| compound | symmetry | case | expt. | method | remark | result |
|---|---|---|---|---|---|---|
| AlMoO3 | C2/c | - | - | r²SCAN+U | - | modulus of rigidity 52 GPa; Young's modulus of elasticity 141 GPa |
| Sc<sub>2</sub>AsTe | No. 194 | - | - | r²SCAN | - | theoretical density 5.32 g/cm^3; formation energy with respect to competing phases -25 meV/atom; crystal binding energy relative to isolated atoms 4.85 eV/atom; total density of states (TDOS) at E<sub>F</sub> 0.54 per eV per atom |
| LiSi<sub>2</sub>P<sub>3</sub> | No. 9 | - | - | r²SCAN+rVV10 | - | compression modulus 74 GPa |
| Hf<sub>3</sub>Lu<sub>4</sub>O<sub>12</sub> | No. 2 | - | - | Slack's formula on r²SCAN's elastic constants | - | Slack-model lattice thermal conductivity κ<sub>L</sub> at 300 K 6.3 W/mK |
| Bi2Te2S | R-3m | temperature: 600, bands: hse06, carriers: electrons, doping: 19 | - | AMSET without the carriers' screening of phonons (r²SCAN's bands fitted to HSE06's, without spin-orbit coupling) | - | μ<sub>n</sub> at 600 K from AMSET 200 cm2/V·s; electron drift mobility along the second-best axis at T = 600 K from AMSET 235 cm2/V·s; relative contribution of polar optical phonons to electron scattering in the pure crystal at 600 K 95 %; Fröhlich scattering rate for electrons in the pristine material at 600 K 60.9 per ps; electron mobility at n = 10¹⁹ cm⁻³ and 600 K (AMSET) 139 cm2/V·s; electrical conductivity σ calculated with AMSET for 10¹⁹ cm⁻³ electron doping at 600 K 223 S/cm |
| NaTa2Se4 | Imm2 | - | - | r²SCAN, from the Fermi surface | - | ⟨ħω_p⟩ 2.28 eV |
| P<sub>4</sub>Se<sub>3</sub> (tetraphosphorus triselenide) | No. 62 | - | - | HSE06+D3 | - | V/N 24.2 Å^3/atom |
| chalcopyrite zinc tin diphosphide | - | temperature: 300 | thermal conductivity = 4.2 W/(m K) (polycrystal, 300 K, flash thermal diffusivity) | HSE | - | largest principal value of the lattice thermal conductivity tensor at 300 K (HSE06, phonon BTE) 38.86 W/mK; direction-averaged LTC in the isotopically pure limit at 300 K (phonon BTE at the HSE06 level) 42.31 W/mK; four-phonon scattering fraction for heat-carrying phonons at 300 K (BTE, HSE06) 13.2 %; Λ at κ<sub>cum</sub>/κ<sub>L</sub> = 0.5 (HSE06 phonon BTE, 300 K) 434.4 nm; κ<sub>lat</sub> (a axis, 300 K, HSE06 BTE) 36.91 W/mK; κ<sub>L</sub> along b at 300 K (BTE, HSE06) 36.91 W/mK |
| CoCuS<sub>4</sub> | No. 14 | - | - | r²SCAN | the magnetic order is undecided | site magnetic moment (max.) 0.78 Bohr magnetons; μ<sub>0M</sub> 0.05 T; Fermi-level spin polarization magnitude 57 %; lowest energy among non-FM spin configurations, referenced to FM 3 meV per magnetic atom |
| W<sub>2</sub>CuLuO<sub>8</sub> | No. 13 | - | - | r²SCAN+rVV10 | - | compression modulus 125 GPa |
| InZr4N3 | P63/mmc | - | - | r²SCAN | - | heat of formation -1.59 eV/atom |
| ZrTaC2 | P4/mmm | - | - | r²SCAN | - | modulus of rigidity 209 GPa; Young's modulus of elasticity 504 GPa |
| chalcopyrite cadmium tin diphosphide | - | - | - | BSE on r²SCAN | - | P K-edge linear dichroism 0.06 Mb; Bethe-Salpeter exciton binding energy E<sub>b</sub> of the first P 1s absorption peak -0.2 eV |
| Pb<sub>4</sub>As<sub>3</sub> | No. 166 | - | - | r²SCAN+rVV10 | - | modulus of rigidity 23 GPa; Young's modulus of elasticity 59 GPa |
| LiLuTeS | P3m1 | - | - | r²SCAN | - | compression modulus 43 GPa |
| TlScS<sub>2</sub>O<sub>8</sub> | No. 164 | - | - | r²SCAN+rVV10 | - | heat of formation -2.03 eV/atom |